hexagonal LiBaP (No. 187) was studied in LAK, where its crystallographic density Dx equals 3.75 g cm⁻³ and its signed distance to the hull of all other phases (positive above) equals 40 meV/atom.
Within DFT (r2SCAN), rhombohedral NiAlO2 (No. 166) is found to have a crystallographic density Dx of 5.03 g cm⁻³, a signed distance to the hull of all other phases (positive above) of 124 meV/atom, a crystal binding energy relative to isolated atoms of 5.72 eV/atom and a DOS(EF) of 0.21 per eV per atom.
Within DFT (r2SCAN), Co5Ni4Be11 (P4/mmm) is found to have an atomic volume of 8 Å³ per atom.
tetragonal AgCuB2Se4 (No. 82) was studied in DFT (r2SCAN), where its net magnetization equals 0.0 Bohr magnetons per atom.
monoclinic Ca(HSO4)2·H2O (No. 15) was studied in r2SCAN+rVV10, where its heat of formation equals -1.6 eV/atom.
Within DFT (r2SCAN), orthorhombic EuPtIn2 (No. 63) is found to have a heat of formation of -0.8 eV/atom.
orthorhombic Sc3Co2CuC3 (No. 66) was studied in DFT (r2SCAN), where its atomic volume equals 13 Å³ per atom.
KTaO3 (Pm-3m) was studied in DFT (r2SCAN), where its heat of formation equals -2.9 eV/atom. In the lab, it shows a formation enthalpy of -1408 kJ/mol (perovskite, powder, calorimetry).
rhombohedral YPaO4 (No. 166) was studied in DD-r2SCANH with spin-orbit coupling, where its DD-r²SCANH direct–fundamental gap difference Eg,dir − Eg equals 0.00 eV.
orthorhombic RbNiFeF6 (No. 74) was studied in DFT (r2SCAN), where its crystallographic density Dx equals 3.85 g cm⁻³, its signed distance to the hull of all other phases (positive above) equals 0 meV/atom and its crystal binding energy relative to isolated atoms equals 4.33 eV/atom.
Within DFT (r2SCAN), tetragonal Nb2VAl (No. 131) is found to have a crystallographic density Dx of 6.61 g cm⁻³, a signed distance to the hull of all other phases (positive above) of 85 meV/atom, a crystal binding energy relative to isolated atoms of 5.46 eV/atom and a DOS(EF) of 1.08 per eV per atom.
Within DFT (PBE), monoclinic yttrium carbodiimide (No. 12) is found to have a theoretical lowest direct bandgap of 2.61 eV.
Rb3LuBr6 (P21/c) was studied in r2SCAN+rVV10, where its heat of formation equals -2.1 eV/atom.
monoclinic Ca4Mn3SnO12 (No. 14) was studied in r2SCAN+U, where its heat of formation equals -2.5 eV/atom.
Within HSEsol, tetragonal KAu2As (No. 141) is found to have a net magnetization of 0.0 Bohr magnetons per atom.
Within r2SCAN+U, CsYCoO4 (R-3) is found to have a net magnetization of 0.0 Bohr magnetons per atom.
Within r2SCAN+U, orthorhombic CoAsO4 (No. 74) is found to have a net magnetization of 0.0 Bohr magnetons per atom.
Within hybrid DFT (HSE06), tetragonal NaLiIn2Po4 (No. 82) is found to have a theoretical band gap Eg of 1.2 eV.
Within DFT (r2SCAN), orthorhombic CaTaO3 (No. 62) is found to have a heat of formation of -3.1 eV/atom.
Within hybrid DFT (HSE06), ZnAl2O4 spinel (Fd-3m) is found to have an atomic volume of 9 Å³ per atom. Experiment gives ZnAl2O4 (Fd-3m) a volume of 9.46 Å³/atom (diffraction).
KBa3CuO4 (I4mm) was studied in DFT (PBE), where its valence-band-edge weight projected onto oxygen p orbitals equals 54 % and its Cu d character of the valence band edge equals 41 %.
Within r2SCAN+rVV10, cubic rubidium hexafluoronickelate(IV) (No. 225) is found to have a crystallographic density Dx of 4.00 g cm⁻³, a signed distance to the hull of all other phases (positive above) of -113 meV/atom and a crystal binding energy relative to isolated atoms of 3.85 eV/atom.
trigonal LaOsI (No. 164) was studied in r2SCAN+rVV10, where its crystallographic density Dx equals 7.98 g cm⁻³, its signed distance to the hull of all other phases (positive above) equals 56 meV/atom, its crystal binding energy relative to isolated atoms equals 5.66 eV/atom and its DOS(EF) equals 0.43 per eV per atom.
trigonal Re2OsIrB2 (No. 156) (NM calculation) was studied in DFT (r2SCAN), where its shear elastic modulus equals 233 GPa and its Young's modulus E equals 580 GPa.